According to vdW-DF-cx, hafnium silicate in I4<sub>1</sub>/amd (remark: without LO-TO splitting) has a highest optical phonon frequency at Γ of 1013 1/cm. In the lab, it shows a highest zone-centre phonon of 1018 cm⁻¹ (Raman spectroscopy).
According to r²SCAN, Ni<sub>2</sub>Sn in Fd-3m (remark: without LO-TO splitting) has a highest optical phonon frequency at Γ of 337 1/cm.
At the PBEsol level, SrCaPtCu in F-43m (on the lattice of SrCaPtAu) (remark: without LO-TO splitting) shows a highest optical phonon frequency at Γ of 176 1/cm.
According to PET-OMAD-S+D3(BJ) (machine-learned potential), InPS<sub>3</sub>Se in P1 (remark: without LO-TO splitting) has a highest optical phonon frequency at Γ of 540 1/cm.
According to PBEsol, Cs2RbIrO6 in Fm-3m (remark: without LO-TO splitting) has a highest optical phonon frequency at Γ of 782 1/cm.
According to HSE06, YRh<sub>2</sub>NiB in P4/mmm (+1% uniaxial strain along [100]) (remark: without LO-TO splitting) has a highest optical phonon frequency at Γ of 509 1/cm.
At the PBEsol+D3(BJ)-ATM level, ZnRh<sub>2</sub>In in Fm-3m (remark: without LO-TO splitting) shows a highest optical phonon frequency at Γ of 222 1/cm.
At the HSE12s level, MoCo in P4/mmm (on the lattice of MoIr) (remark: without LO-TO splitting) shows a highest optical phonon frequency at Γ of 241 1/cm.
At the optB88-vdW level, WMoSe<sub>4</sub> in Cm (remark: without LO-TO splitting) shows a highest optical phonon frequency at Γ of 323 1/cm.
At the EAM (force field) level, Ag4Al3 in Immm (+2% biaxial strain in the (001) plane, other dimensions held) (remark: doubtful: it relaxed to a cell whose proportions differ from the given one's by over 8%; without LO-TO splitting) shows a highest optical phonon frequency at Γ of 231 1/cm.
According to r²SCAN, zircon-type scandium vanadate in I4<sub>1</sub>/amd (at 8 GPa) (remark: without LO-TO splitting) has a highest optical phonon frequency at Γ of 981 1/cm. Experimentally, ScVO4 (I41/amd) at ambient pressure has a highest zone-centre phonon of 914.2 cm⁻¹ (powder, Raman).
At the PET-OMAD-S (machine-learned potential) level, ZrAl<sub>2</sub>Ge in I4/mmm (remark: without LO-TO splitting) shows a highest optical phonon frequency at Γ of 314 1/cm.
According to HSE06, PdAgO<sub>2</sub> in Pmmm (+1% biaxial strain in the (001) plane) (remark: without LO-TO splitting) has a highest optical phonon frequency at Γ of 562 1/cm.
At the PBEsol level, LT-zirconium molybdate (+0.8% biaxial strain in the (001) plane) (remark: without LO-TO splitting) shows a highest optical phonon frequency at Γ of 998 1/cm.
At the HSE06+D3(BJ) level, Ag<sub>2</sub>ZrCl<sub>6</sub> in R-3 (remark: without LO-TO splitting) shows a highest optical phonon frequency at Γ of 334 1/cm.
According to r²SCAN+D3(BJ), Sr2CdI6 in P-31m (at 3 GPa) (remark: without LO-TO splitting) has a highest optical phonon frequency at Γ of 162 1/cm.